Formula  Space group  System  Method  Remark  Result  experimental value
tetragonal NpAsTe  No. 129  -  DFT (PBEsol)  -  average volume per atom 23.8 Å^3/atom  -
hexagonal TaNi6Zn  No. 187  -  hybrid DFT (HSE06)  doubtful: the average over energy may be far from the value at the Fermi level itself, and can even change the other way  electronic density of states near the Fermi level (within about 0.4 eV) 0.336 states/eV per atom  -
orthorhombic TaNbWSi6  No. 42  neutral Ta-on-Si antisite defect (next to 1 Nb, 5 Si, 1 Ta and 3 W), 27-atom simulation cell  DFT (r2SCAN)  -  electronic density of states near the Fermi level (within about 0.4 eV) 0.292 states/eV per atom  -
tetragonal Ba2TaO4  No. 139  -  hybrid DFT (HSE06)  -  calculated bandgap 0.00 eV  -
monoclinic Ti2VSe6  No. 12  free-standing 2D crystal, 2 layers thick  optB88-vdW  -  electronic density of states near the Fermi level (within about 0.2 eV) 0.502 states/eV per atom; spin polarization around the Fermi energy 73.01 %; max. atomic spin moment ms 1.210 μB  -
orthorhombic SrPF  No. 63  -  hybrid DFT (HSE06)  -  electronic density of states near the Fermi level (within about 0.4 eV) 0.130 states/eV per atom  -
rhombohedral AgNCO  No. 148  neutral vacancy on the O sublattice, 24-atom simulation cell  hybrid DFT (HSE06)  -  average outward breathing displacement of the defect's nearest neighbours -0.191 angstrom; maximum host-atom displacement 0.601 angstrom  -
triclinic Ta4Pt5Ge5  No. 1  Si substitutional on Ge (9-fold site), 1/10 substitution  SCAN0  -  calculated widest band gap in the vicinity of the Fermi level 2.460 eV; calculated gap between the highest occupied and lowest unoccupied levels 2.460 eV  -
RuCu2Al6  P-3m1  -  DFT (r2SCAN)  -  formation energy per atom -0.26 eV per atom  -
orthorhombic Sc2CoP  No. 38  -  SevenNet-0 (machine-learned potential)  -  bulk modulus B0 96 GPa  -
triclinic Rb2Ba3Cu2Sb2S10  No. 2  As substitutional on S (next to 1 Sb), 1/20 substitution  SevenNet-l3i5 (machine-learned potential)  -  substitution energy 1.84 eV  -
Rb2NaMnF6  -  (100) film, about 12 Å thick  AM05  -  E_vac − E_VBM 4.45 eV  -
tetragonal LaSc2Al2(100) surface  No. 127  film thickness 17.0 Å  DFT (r2SCAN)  -  surface energy σ 1.40 J m-2  -
Hf2ZrSn2S10  Cm  sheet, 1 layer  r2SCAN+rVV10  -  average electron effective mass 0.61 m_e  -
AgTlSnF6  P312  neutral Tl interstitial, 27-atom cell  DFT (r2SCAN)  -  maximum host-atom displacement 2.385 angstrom  -
rhombohedral Ca4N2BrI(11-20) surface  No. 166  film thickness 3.7 Å  HISS+SOC  -  E_vac − E_VBM 3.90 eV  -
tetragonal Ti5Ru4Ga  No. 123  -  hybrid DFT (HSE06)  -  electronic density of states near the Fermi level (within about 0.4 eV) 0.343 states/eV per atom  -
hexagonal MgZrAl(10-10) surface  No. 189  film thickness 20.4 Å  DFT (PBEsol)  -  electronic density of states near the Fermi level (within about 0.2 eV) 0.720 states/eV per atom  -
orthorhombic magnesium telluride  No. 36  -  hybrid DFT (HSE06)  -  average volume per atom 33.7 Å^3/atom  MgTe (P63mc): volume = 33.00 Å³/atom (diffraction)
orthorhombic Cd3Zn2S3Se2(100) surface  No. 44  film thickness 8.1 Å  Stillinger-Weber (force field)  -  surface energy σ 0.92 J m-2  -
Mg8Au2Cu4AlGa  P2/m  -  PET-OMat-S (machine-learned potential)  doubtful: the cell and its end members may not have kept one structure  E_mix (ref. Mg4AuCu2Ga and Mg4AuCu2Al, both R-3m) -0.219 meV atom⁻¹  -
trigonal SrAg2S2(0001) surface  No. 164  film thickness 20.7 Å  hybrid DFT (HSE06)  -  calculated direct gap Eg,dir 1.755 eV  -
trigonal Ta2TiSiC4  No. 156  Sc substitutional on Ta (site 1 of 2), 1/8 substitution  r2SCAN+SOC  -  substitution energy -0.94 eV  -
CaBe2Ge2-type YIr2Si2  -  -  DFT (PBEsol)  -  electronic density of states near the Fermi level (within about 0.4 eV) 0.475 states/eV per atom  -
CaAg6Ga4  P-6m2  Sn substituting for Ga (9-fold site), 1 in 12  DFT (PBEsol)  -  electronic density of states near the Fermi level (within about 0.4 eV) 0.354 states/eV per atom  -
trigonal CdZn7S6Te2  No. 156  neutral Zn self-interstitial, 48-atom simulation cell  HSE03  -  calculated widest band gap in the vicinity of the Fermi level 0.828 eV; calculated gap between the highest occupied and lowest unoccupied levels 0.828 eV  -
tetragonal BaMgAg2In  No. 119  -  hybrid DFT (HSE06)  -  calculated bandgap 0.00 eV  -
tetragonal Sr2Mn2OSe2F2  No. 139  Bi substitutional on Se, 1/8 substitution  SOGGA  doubtful: it includes the strain energy of another functional's geometry  substitution energy 2.49 eV  -
hexagonal aluminum diboride  No. 191  Ga substitutional on B, 1/48 substitution  optB88-vdW  -  electronic density of states near the Fermi level (within about 0.4 eV) 0.126 states/eV per atom  -
Mg3PdAu5Zn3  Imm2  -  AM05  doubtful: it includes the strain energy of another functional's geometry  E_mix (ref. MgPd2Zn and MgAu2Zn, both I4/mmm) 1.581 meV atom⁻¹  -
Mg2HgZn2Se5  I-4m2  (100) surface, 4.1 Å film  PBEsol+D3  -  calculated bandgap 2.19 eV  -
rhombohedral MgRh4Zn3(11-20) surface  No. 166  film thickness 4.2 Å  PET-MAD-S 1.6 (machine-learned potential)  -  surface energy σ 1.76 J m-2  -